Calculated properties

With r²SCAN, we obtain for Fe2PdPtTe8 [C2/m] a D(E) averaged from about 0.4 eV below to about 0.4 eV above E_F of 0.457 states/eV per atom, a spin polarization P close to the Fermi level of -24.77 % and a largest local spin magnetic moment μ_spin of 1.404 Bohr magnetons.
Calculations on Pb2RuTaO6 [P4/mmm, No. 123] with MS2 yield a D(E) averaged from about 0.2 eV below to about 0.2 eV above E_F of 0.223 states/eV per atom, a spin polarization P close to the Fermi level of -90.13 % and a largest local spin magnetic moment μ_spin of 0.759 Bohr magnetons.
Calculations on Li2Ta2SeTe3 [P3m1, No. 156] (at 1 GPa) with r²SCAN yield a volume of 21.2 Å^3/atom.
Calculations on Li2AgF3 [P-3m1, No. 164] (at 6 GPa) with HSE06 yield a conduction-band effective mass of 1.18 m₀.
Calculations on ScGaO3 [C2/c] with r²SCAN yield a volume of 11.9 Å^3/atom.
Calculations on Mn4NiAl5 [P4/mmm, No. 123] (+2% biaxial (100) strain at constant perpendicular cell length) with r²SCAN yield a net magnetization of 1.12 μB per atom. In experiments on unstrained Ni0.2Mn0.8Al (alloy, Pm-3m), the saturation moment per atom is 0.62 μB (4 K, vibrating sample magnetometry).
Calculations on PtNi4 [I4/m, No. 87] (biaxially strained by +2.4% in the (001) plane) with BLYP yield a D(E) averaged from about 0.2 eV below to about 0.2 eV above E_F of 1.508 states/eV per atom, a spin polarization P close to the Fermi level of -74.76 % and a largest local spin magnetic moment μ_spin of 0.646 Bohr magnetons.
With HSE06, we obtain for ScCsSe2 [R-3m] a volume of 29.2 Å^3/atom.
With PBEsol+DMFT, we obtain for RhCo6 [C2/m, No. 12] (biaxially strained by +0.5% in the (001) plane) a max. long-lived d moment (PM state) of 0.887 Bohr magnetons, a largest instantaneous d-electron local moment of 1.672 Bohr magnetons and a mass enhancement factor of 2.404.
With rVV10, we obtain for C6H6O4 [P21, No. 4] (at 2 GPa) a conduction-band effective mass of 2.03 m₀.
With GW (G0W0 from r2SCAN), we obtain for Ru2SiGe [P21, No. 4] (same cell size and shape as Fe2SiGe) (remark: doubtful) a theoretical minimum direct band gap of 0.257 eV. In the lab, unstrained RuSi0.5Ge0.5 (alloy, P213) shows a band gap of 0.2 eV (electrical transport).
With PET-OMat-S (machine-learned potential), we obtain for Pd5Ni [C2/m] a ΔH_f of 0.02 eV per atom.
Calculations on MgMnCu2N [P4/mmm] with LAK (remark: not the ground state) yield a D(E) averaged from about 0.2 eV below to about 0.2 eV above E_F of 0.335 states/eV per atom, a spin polarization P close to the Fermi level of -2.98 % and a largest local spin magnetic moment μ_spin of 3.551 Bohr magnetons.
With GW (G0W0 from PBE), we obtain for CsCN5O2 [Cc, No. 9] (same cell size and shape as RbCN5O2) a theoretical bandgap energy of 6.16 eV.
Calculations on Mg2Fe3In [R-3m, No. 166] with HSE06 yield a net magnetization of 1.39 μB per atom.
With r2SCAN+D3(BJ), we obtain for Ti2SiPTe2 [P-4m2, No. 115] a D(E) averaged from about 0.2 eV below to about 0.2 eV above E_F of 0.306 states/eV per atom, a modulus of rigidity (Hill average) of 40.18 GPa, a Hill-averaged Young's modulus of 97.64 GPa, an elastic stiffness c11 of 188.9 GPa, an elastic stiffness c12 of 41.49 GPa and an elastic stiffness c13 of 21.83 GPa.